Calculated properties

Formula	Space group	Method	Heat of formation [eV atom⁻¹]	experiment
Ni1 Sn6 Y2	Amm2, #38	DFT (r2SCAN)	-0.47	-
Ba2 Cs2 O3	R3̄m, #166	DFT (r2SCAN)	-2.05	-
BaYF5	C2/c	DFT (r2SCAN)	-4.38	-
Mn2 O6 Ti1	P3̄1m, #162	DFT (r2SCAN)	-2.42	-
H26 Mg7 Sr6	C2/m, #12	DFT (r2SCAN)	-0.47	-
As1 Ca1 Fe1 O5	P1̄, #2	r2SCAN+U	-2.15	-
K1 S8 Y5	C2/m, #12	hybrid DFT (HSE06)	-2.23	-
AgGeF6	P-1	r2SCAN+rVV10	-2.18	-
F6 Mn1 Sn1	R3̄, #148	r2SCAN+U	-2.85	-
Na3SbO4	P2/c	DFT (r2SCAN)	-1.83	Na3SbO4 (phase not stated): formation enthalpy = -1.878 eV/atom
scheelite-type KTcO₄	-	DFT (r2SCAN)	-1.85	formation enthalpy = -1022 kJ/mol (assessed cycle from measured solution and combustion enthalpies)
Ni1 O15 V9	P1̄, #2	r2SCAN+U	-2.40	-
Co1 La2 Ni1 O6	P2₁/c, #14	hybrid DFT (HSE06)	-2.42	-
Ir6 Mn1 Re1	P4/mmm, #123	DFT (r2SCAN)	-0.24	-
Co1 Fe1 Ge2	P2₁, #4	DFT (r2SCAN)	0.04	-
tetragonal Mo₅Si₃	I4/mcm, #140	DFT (r2SCAN)	-0.40	formation enthalpy = -309.8 kJ/mol (tetragonal)
Bi3 In1 S6	P2₁/m, #11	rev-vdW-DF2	-0.43	-
Ga1 Lu1 Pd1	P6̄2m, #189	DFT (r2SCAN)	-0.86	-
Co2 Fr2 K4 O5	P4₂/mnm, #136	r2SCAN+rVV10	-1.37	-
Ga3 Sb3 Ti10	Fmm2, #42	DFT (r2SCAN)	-0.59	-
Al2 Si2 Y1	P3̄m1, #164	DFT (r2SCAN)	-0.41	-
As1 Cu3 O4	P3̄m1, #164	DFT (r2SCAN)	-0.77	-
Ga1 Se2 Tl1	I4/mcm, #140	DFT (r2SCAN)	-0.68	-
Ca1 I1 O2 Sb1	Cmcm, #63	r2SCANh	-2.02	-